Calculated properties

## ZB indium phosphide, neutral P monovacancy (VP), supercell size: 32 atoms
DFT-LDA results
mean outward shift of the defect site's first shell of neighbours: -0.264 Å
largest shift of a host atom: 0.264 Å

## monoclinic bismuth selenide (C2/m)
PET-OMat-S+D3(BJ) (machine-learned potential) results
volume: 28.4 Å³ per atom
expt.: Bi2Se3 (R-3m): volume = 28.38 Å³/atom (diffraction)

## MnFeNiPt5 (Immm)
DFT (PBEsol) results
density: 17.07 g/cm³
mean distance to the nearest neighbour: 2.694 Å
lattice constant a: 5.425 Å
lattice constant b: 5.426 Å
lattice constant c: 7.568 Å
mean distance from Ni to its 12 nearest neighbours: 2.701 Å

## rhombohedral nickel monoaluminide (R-3m), Au replacing Ni (AuNi), in-plane biaxial strain of +1.6%, (0001) orientation (pseudocubic {111}), 1-in-16 substitution
DFT (PBEsol) results
remark: doubtful: it includes the strain energy of another functional's geometry
substitution energy: 0.18 eV

## Si5C4Ge (Imm2)
MACE-MPA-0 (machine-learned potential) results
bulk modulus: 178 GPa

## cubic MnCoSn2 (Fm-3m), (110)-oriented surface, film thickness 6.7 Å
DFT (PBEsol) results
remark: not the ground state
net moment: 1.04 μB per atom

## trigonal ordered CdS0.75Se0.25 (P3m1), neutral H interstitial (H_i), 32-atom cell, μi = μi(pure element)
PET-OMat-S (machine-learned potential) results
defect formation energy: 1.11 eV

## NaCl-type tin selenide, (110)-oriented surface, film thickness 10.5 Å
SCAN results
work function: 4.14 eV
expt.: SnSe (Pnma): work function = 3.9 eV

## cubic CsRbPtCl6 (F-43m)
DFT (PBE) results
volume: 31.5 Å³ per atom

## rhombohedral Fe2Co4InAl (R-3m)
DFT (PBEsol) results
energy of formation: -0.13 eV per atom

## indium monosulfide, Te replacing S (TeS) in a sheet, sublattice concentration 1/18
DFT (PBEsol) results
remark: doubtful
electron affinity: 4.48 eV

## Cu2TlTe2 (I4/mmm), Mn substituting for Cu, 1 in 10
DFT-LDA results
density of states within about 0.4 eV of the Fermi level: 0.376 states/eV per atom
spin polarisation near the Fermi level: 5.58 %
net spin moment of the cell: 3.978 μB
largest spin moment on one atom: 4.168 μB

## rhombohedral InAlPAs (R3m), (11-20)-oriented surface, film thickness 10.3 Å
HSE06@PBE results
calculated smallest direct gap: 1.730 eV

## Zn3SiO5 (P4/nmm)
DFT (PBE) results
energy of formation: -1.80 eV per atom

## SiGeO4 (C2221)
DFT (PBE) results
remark: doubtful: it includes the strain energy of another functional's geometry
energy of mixing from SiO2 and GeO2 in the P41212 structure: 15.68 meV/atom

## chromium tribromide, ultrathin sheet
DFT (PBE) results
remark: doubtful: it includes the strain energy of another functional's geometry
energy of formation: -0.91 eV per atom

## tungsten disulfide, neutral S on the W site (SW) in a sheet, supercell size: 36 atoms
DFT (PBE) results
electron affinity: 4.78 eV

## bromellite (beryllium oxide), (10-10)-oriented surface, film thickness 4.7 Å
AM05 results
electron affinity: 1.44 eV
expt.: BeO (P63mc): electron affinity = 1.5 eV

## rhombohedral ScAl3O6 (R3), neutral Al monovacancy (VAl) (site 2 of 3), supercell size: 40 atoms
DFT (PBEsol) results
mean outward shift of the defect site's first shell of neighbours: 0.199 Å
largest shift of a host atom: 0.265 Å

## orthorhombic Rb2TeBr3Cl3 (Fmm2)
r2SCAN meta-GGA results
remark: doubtful: the cell and its end members may not have kept one structure
energy of mixing from Rb2TeCl6 and Rb2TeBr6 in the Fm-3m structure: 4.432 meV/atom

## Mg3ZnN (R-3m), Co substituting for Zn, 1 in 7
DFT (PBE) results
lattice constant a: 6.047 Å
lattice constant c: 7.411 Å
mean distance from the doped site to its 12 nearest neighbours: 2.949 Å
change in volume per atom: -0.679 %

## orthorhombic nickel monosilicide (Pmmn), (110)-oriented surface, film thickness 8.9 Å
PW91 results
work function: 4.81 eV
expt.: NiSi (Pnma): work function = 4.84 eV

## orthorhombic CsKTe3 (Cmc2_1), (110)-oriented surface, film thickness 20.8 Å
HSE06@PBE results
calculated smallest direct gap: 1.076 eV

## tetragonal LaScNb2O8 (I-4)
DFT (PBEsol) results
hole mass (harmonic mean over directions): 1.691 m_e
energy of mixing from LaNbO4 and ScNbO4 in the I41/a structure: 48.10 meV/atom